Sr$_3$Sn$_2$O$_7$ [Cmcm], point defect Rb$_\text{Sr}$ (5-fold site), 1 in 6 / WC (remark: doubtful: it includes the strain energy of another functional's geometry) / substitution energy 4.97 eV
AlB$_4$N$_3$P$_2$ [Imm2], point defect Ge$_\text{P}$, 1 in 10 / HSE06 (remark: doubtful: it includes the strain energy of another functional's geometry) / substitution energy 3.87 eV
titanium dioxide-II, point defect Re$_\text{Ti}$, 1 in 8 / vdW-DF-C09 / calculated ε(lowest unoccupied) − ε(highest occupied) 0.343 eV
Nb$_2$FeZn [Cmmm] / r²SCAN-L / near-Fermi-level density of states (DOS, window half-width ≈ 0.4 eV) 0.919 states/eV per atom
magnesium tantalate (MgTa$_2$O$_6$) [P4$_2$/mnm], point defect Ge$_\text{Mg}$, 1 in 4 / r2SCAN / calculated maximum gap around the Fermi energy 1.278 eV / calculated ε(lowest unoccupied) − ε(highest occupied) 1.278 eV; vs measured: MgTa2O6 (P42/mnm): optical gap 4.28 eV (at an unstated temperature, from the absorption edge in transmission, on a single crystal)
Cu$_3$AsTe$_4$ (010) [Pmn2$_1$], 14.3 Å film / HISS / WF 5.76 eV
BaTeO4 [P21/c] / r²SCAN0 / calculated maximum gap around the Fermi energy 5.644 eV / calculated ε(lowest unoccupied) − ε(highest occupied) 5.644 eV
USeO$_5$ [P2$_1$/m], freestanding sheet, 1 layer / HSE06+D3(BJ) / VBM depth below vacuum 8.35 eV
iridium (Ir), (311) slab, 13.9 Å film / r²SCAN+SOC / near-Fermi-level density of states (DOS, window half-width ≈ 0.2 eV) 1.055 states/eV per atom
Sn2O3 [R-3] / r2SCAN / hole effective mass (harmonic mean over directions) 0.661 m_0
ordered Hf$_{1.5}$Ti$_{1.5}$CN$_2$ [P3m1], point defect Zr$_\text{Hf}$ (site 3 of 3), 1 in 12 / r²SCAN+SOC / near-Fermi-level density of states (DOS, window half-width ≈ 0.4 eV) 0.313 states/eV per atom
SrMn$_2$F$_6$ (010) [C2/m], 4.1 Å film / HSE06 (remark: not the ground state) / VBM depth below vacuum 6.70 eV
Cs$_2$ScTlI$_6$ [R$\bar{3}$], point defect Se$_\text{I}$, 1 in 18 / HSE06 / calculated maximum gap around the Fermi energy 1.641 eV / calculated ε(lowest unoccupied) − ε(highest occupied) 1.232 eV / total spin magnetic moment of the cell 1 μ_B / largest atomic spin magnetic moment 0.387 μ_B
magnesium tin nitride (MgSnN$_2$) [I$\bar{4}$2d], (110) slab, 5.1 Å film / HSE06 / calculated minimum vertical band gap 1.642 eV; vs measured: bulk MgSnN2 (alloy, Fm-3m): band gap 2.3 eV
Cu2C3S3 [P-1], V substituting for Cu (site 1 of 3), 1 in 8 / HSE06 / spin polarization near the Fermi level -25.61 % / total spin magnetic moment of the cell 2.001 μ_B / largest atomic spin magnetic moment 1.993 μ_B
Sc$_3$Ga$_4$Ge$_2$ [P$\bar{6}$2m] / PET-MAD-S 1.6 (machine-learned potential) / B$_0$ 80 GPa